Mn2ZnSiS5 in No. 35 by r2SCAN+rVV10 -> V/N 20.7 A^3/atom
MnHoPS in No. 62 by r2SCAN+rVV10 -> ρ_calc 5.42 g/cm3, energy above the convex hull of competing phases 66 meV atom⁻¹
CrLu3Pr3SbTe(11-20) in No. 189 by r2SCAN meta-GGA -> specific surface energy 0.92 J/m^2
RhCrV4 in No. 51 by r2SCAN meta-GGA -> V/N 13.2 A^3/atom
ZnMg2SeS2 in No. 36 by r2SCAN meta-GGA -> enthalpy of formation -1.37 eV per atom
Mg14AlCr3O48C14 in No. 146 by r2SCAN meta-GGA -> G-modulus 72 GPa, Young modulus 180 GPa
Mg3Ba2Cs3I13 in No. 176 by diffusion Monte Carlo on cohesion (with LDA's fixed nodes) -> cohesive energy E_coh from diffusion quantum Monte Carlo 3.04 eV per atom
spinel Co2ZnO4 by r2SCAN+U -> ρ_calc 6.25 g/cm3, energy above the convex hull of competing phases -47 meV atom⁻¹
CdCu2SiTe2Se2 in No. 42 by HSEsol -> V/N 24.5 A^3/atom
AuCuNiSe in No. 65 by r2SCAN+rVV10 -> ρ_calc 10.40 g/cm3, energy above the convex hull of competing phases 210 meV atom⁻¹, cohesive energy 3.89 eV per atom, electronic DOS g(E_F) 0.19 per eV per atom
W3Co2Al in P2/c by r2SCAN meta-GGA (remark: the magnetic order is undecided) -> magnetization M 0.38 μ_B/atom
HfSiO4 in I41/amd by PBE0 -> V/N 10.8 A^3/atom [experimental value: volume = 10.73 Å³/atom (diffraction)]
Heusler AlVFe2 by r2SCAN meta-GGA -> G-modulus 164 GPa, Young modulus 400 GPa
Zn3NiS5 in Cmc21 by r2SCAN+rVV10 -> calculated direct gap E_g^dir 1.25 eV
V2SnO6 in No. 150 by r2SCAN meta-GGA -> G-modulus 94 GPa, Young modulus 246 GPa
Eu3Dy2Si3 in I422 by r2SCAN meta-GGA -> V/N 26.4 A^3/atom